Calculated properties

When Pt at the Cu position (Pt$_{\mathrm{Cu}}$) in Ca1 Cu1 Sc1 Se3 (Cmcm, orthorhombic) (1-in-6 replacement) is calculated with OFR2, the theoretical largest gap near E$_F$ is 0.821 eV and the theoretical highest occupied to lowest unoccupied eigenvalue gap is 0.000 eV.
When a neutral Al vacancy (site 1 of 2) in Ga2Al4P3Sb3 (P-4m2) (24-atom cell) is calculated with r²SCAN, the mean radial displacement of the defect's first coordination shell (positive outward) is -0.220 Å and the maximum atomic displacement in the host lattice is 0.392 Å.
When Ni2 Pt1 Zn3 Zr3(10-10) surface (P-62m, hexagonal) (film thickness 18.0 Å) is calculated with r²SCAN, the near-Fermi-level density of states (DOS, window half-width ≈ 0.2 eV) is 0.712 states/eV per atom.
When the (010) surface of CuAlSSe (Cc) (11.5 Å film) is calculated with HISS, the theoretical direct gap E$_g$,dir is 3.499 eV.
When Ge1 Ni2 Y1(10-10) surface (P6$_3$/mmc, hexagonal) (film thickness 10.5 Å) is calculated with r2SCAN+rVV10, the surface energy is 2.21 J/m^2.
When a neutral Mg vacancy in Mg2AuAg (P4/mmm) (32-atom cell, from the pure elements) is calculated with SevenNet-0 (machine-learned potential) (remark: doubtful: it relaxed to a cell whose proportions differ from the given one's by over 8%), the ΔE$_f$ is 1.18 eV.
We ran Stillinger-Weber (force field) on CdHg2Se3 (Cmc21) and found that its volume is 28.0 A^3/atom.
When As6 Sc5 Ti1(010) surface (C2/m, monoclinic) (film thickness 11.4 Å) is calculated with r2SCAN+SOC (remark: doubtful: it includes the strain energy of another functional's geometry), the surface energy is 1.42 J/m^2.
We ran r²SCAN on the (100) surface of FePtCu2 (I-4m2) (7.4 Å film) and found that its surface energy is 1.98 J/m^2.
When rutile RuO$_2$(110) surface (film thickness 6.3 Å) is calculated with GGA-PBEsol, the surface energy is 1.35 J/m^2.
When a neutral S monovacancy (V$_{\mathrm{S}}$) (site 1 of 4) in Hf3 Pt1 S4 Se4 (Cm, monoclinic) (cell size N$_{atoms}$ = 24) is calculated with r2SCAN+D3(BJ), the mean radial displacement of the defect's first coordination shell (positive outward) is 0.198 Å and the maximum atomic displacement in the host lattice is 0.451 Å.
When Pd2 Si2 Sr1(100) surface (I4/mmm, tetragonal) (film thickness 10.7 Å) is calculated with HSE, the workfunction is 3.74 eV.
When Pd2 Sn2 Y1(100) surface (P4/nmm, tetragonal) (film thickness 4.4 Å) is calculated with PET-OMat-S (machine-learned potential), the surface energy is 0.72 J/m^2.
When the (110) surface of GeSiC (I41md) (14.2 Å film) is calculated with HSE, the theoretical electronic band gap is 0.47 eV.
When Br3 Cl3 K2 S1 (Fmm2, orthorhombic) is calculated with GGA-PBEsol, the electron band mass is 0.38 m₀.
When Cu3 Ni2 Pt1(010) surface (Cm, monoclinic) (film thickness 7.8 Å) is calculated with EAM (force field), the surface energy is 2.20 J/m^2.
When Al1 Ca2 Cr1 F10 (P-1, triclinic) is calculated with r²SCAN, the volume is 13.6 A^3/atom.
We ran LDA on the (010) surface of Cs2TiF4Cl2 (C2/m) (10.3 Å film) and found that its E$_{vac}$ − E$_{VBM}$ is 7.25 eV.
We ran HSE on As1 Fr1 Na2 S4(100) surface (I-42m, tetragonal) (film thickness 10.8 Å) and found that its E$_{vac}$ − E$_{VBM}$ is 6.15 eV.
When S substituting for P in Ag2PO4 (Fddd) (1 in 6) is calculated with BEEF-vdW (remark: doubtful: it includes the strain energy of another functional's geometry), the substitution energy E$_{sub}$ is 2.31 eV.
We ran vdW-DF-C09 on Hg substituting for Al (8-fold site) in HfMnIr2Co2Al2 (P-4m2) (1 in 8) (remark: doubtful: it includes the strain energy of another functional's geometry) and found that its substitution energy E$_{sub}$ is 2.24 eV.
We ran LDA+U on Mn at the Zn position (Mn$_{\mathrm{Zn}}$) in Cu6 O8 Zn1 (Fm-3m, cubic) (1-in-4 replacement) (remark: doubtful: the cells may be in different spin or electronic states, so their differences needn't come from the stated change) and found that its near-Fermi-level density of states (DOS, window half-width ≈ 0.4 eV) is 0.370 states/eV per atom.
We ran HSE on Pb3 S1 Se3 Sn1(010) surface (Cm, monoclinic) (film thickness 8.5 Å) and found that its average nearest-neighbor distance is 2.756 Å, its distance between the top and bottom atomic planes of the slab is 6.688 Å and its shortest interatomic distance is 2.578 Å.
We ran r²SCAN on Ag2 Ge1 Mg1 S4 (Pmn2$_1$, orthorhombic) and found that its ΔH$_f$ is -0.67 eV per atom.
When Ca3 Ge2 In3 Pd1(10-10) surface (P-62m, hexagonal) (film thickness 12.6 Å) is calculated with r2SCAN+SOC (remark: doubtful: it includes the strain energy of another functional's geometry), the surface energy is 0.93 J/m^2.
When Al at the Ni position (Al$_{\mathrm{Ni}}$) (6-fold site) in Ni5 Sc1 (P6/mmm, hexagonal) (Al doping level: 6.67%) is calculated with r²SCAN, the a-axis length is 4.738 Å, the lattice parameter c is 3.919 Å, the mean dopant–neighbour distance over the 6 closest atoms is 2.422 Å and the relative variation of the volume per atom is 1.526 %.
When Cu at the Pt position (Cu$_{\mathrm{Pt}}$) (12-fold site) in Bi2 Ca1 P2 Pt7 (I4/mmm, tetragonal) (1-in-14 replacement) is calculated with r²SCAN, the near-Fermi-level density of states (DOS, window half-width ≈ 0.4 eV) is 0.341 states/eV per atom.
When a neutral Sb monovacancy (V$_{\mathrm{Sb}}$) in Bi2 Ge1 Sb2 Te7 (P-3m1, trigonal) (36 atoms per supercell, pure elements as reference) is calculated with r2SCAN+rVV10, the ΔE$_f$ is 1.60 eV.
When Bi1 Sb1 Sr1 Zn1(100) surface (I4/mmm, tetragonal) (film thickness 11.2 Å) is calculated with GGA-PBEsol, the workfunction is 3.98 eV.
We ran r²SCAN on the (100) surface of Ti4Mo (P21/m) (8.9 Å film) and found that its theoretical electronic band gap is 0.00 eV.
Experimentally, Sc2MnS4 (cubic spinel, Fd-3m) has an ordered moment of 5.27 μB (single crystal, for Mn, 1.38 K, single-crystal neutron diffraction refinement). When Sc2MnS4 (C2/m) is calculated with OFR2, the largest local spin magnetic moment μ$_{spin}$ is 4.289 Bohr magnetons.
We ran GGA-PBEsol on a neutral Ru-on-Pd antisite in RuPdGaAl (Pmmm) (32-atom cell) and found that its near-Fermi-level density of states (DOS, window half-width ≈ 0.4 eV) is 0.227 states/eV per atom.